Calculated properties

Co2Ga2Sn (space group P-3m1) was studied in SG4, where its DOS within ~0.2 eV of EF equals 0.724 states/eV per atom.

Mg2CdI6 (space group C2/m) was studied in rMS-RPBEl, where its computed minimum direct band gap equals 3.036 eV.

La2Fe2O3S2 (space group I4/mmm) (-1.2% uniaxial strain along [110]) was studied in PBEsol, where its DOS within ~0.2 eV of EF equals 0.528 states/eV per atom, its spin polarization near EF equals -32.13 %, its maximum spin magnetic moment on a single atom equals 2.989 Bohr magnetons, its E_strain equals 1.285 meV per atom and its longitudinal stress in uniaxial tension (+) or compression (−) equals -1.937 GPa. In the lab, unstrained La2Fe2O3S2 (anti-Sr2MnO2Mn2Sb2 type, tetragonal, I4/mmm) shows an ordered moment of 3.3 μB (for Fe, 1.8 K, neutron powder diffraction).

HfZrFe4 (space group P-3m1) (on the lattice of HfTiFe4) was studied in PBEsol+DMFT, where its maximum long-time d-shell magnetic moment in the paramagnetic phase equals 0.791 Bohr magnetons, its largest unscreened (instantaneous) d-shell local moment equals 1.970 Bohr magnetons and its quasiparticle mass renormalisation equals 1.928.

Within EAM (force field), CoNiCu (space group I4mm) is found to have an atomic volume of 11.3 Å³ per atom.

La6MoO12 (space group R-3) was studied in r²SCAN+D3(BJ), where its low-frequency dielectric constant equals 29.4.

Ti5Ta (space group P-62m) was studied in PBEsol+SOC, where its formation energy from the elements equals 0.06 eV atom⁻¹.

HgAsSb (space group P3m1) (+2% biaxial strain in the (0001) plane, other dimensions held) was studied in r²SCAN, where its mean nearest-neighbour distance equals 2.901 Å, its shortest Hg–X distance (X in the first shell) equals 3.193 Å and its maximum first-shell bond length around mercury equals 3.299 Å.

Ca2Co3P (space group R-3m) was studied in PET-OMat-S (machine-learned potential) (remark: without LO-TO splitting), where its highest phonon wavenumber at q = 0 (without LO–TO splitting) equals 260 cm-1.

Within BEEF-vdW, W2Pt3 (space group I4/mmm) (keeping the V2Pt3 lattice) is found to have a DOS within ~0.2 eV of EF of 0.833 states/eV per atom.

Mg2PN3 (space group Cmc21) (-1.2% biaxial strain in the (100) plane) was studied in mBEEF, where its conduction-band effective mass equals 0.41 m0.

NbAg3Zn2 (space group P4/mmm) was studied in PET-OMat-S (machine-learned potential), where its VRH shear modulus G equals 31.76 GPa, its Hill-averaged Young's modulus equals 86.52 GPa, its single-crystal elastic constant C11 equals 167.3 GPa, its single-crystal elastic constant C12 equals 69.36 GPa, its single-crystal elastic constant C13 equals 89.29 GPa and its single-crystal elastic constant C33 equals 117.6 GPa.